* K2Mo3O10 in C2/c: r2SCANh mean atomic volume 16.2 A^3/atom [lab value: volume = 16.02 Å³/atom (diffraction)]
* BaMnBiF in P4/nmm: r2SCAN mean atomic volume 25.6 A^3/atom
* ZrNbGa in P6_3/mmc: r2SCAN mean atomic volume 18.3 A^3/atom
* Ba4Nb25O40 in P2/m: PBEsol mean atomic volume 12.8 A^3/atom
* HfMo2O6 in P4_2/mnm: r2SCAN mean atomic volume 11.8 A^3/atom
* Sr3LaFe2Ta2O12 in P1: r2SCAN mean atomic volume 12.7 A^3/atom
* BaCu2SnSe4 in Ama2: r2SCAN mean atomic volume 26.7 A^3/atom [lab value: volume = 26.37 Å³/atom (298 K, diffraction)]
* Sc3AsTe2 in R-3m: r2SCAN mean atomic volume 23.7 A^3/atom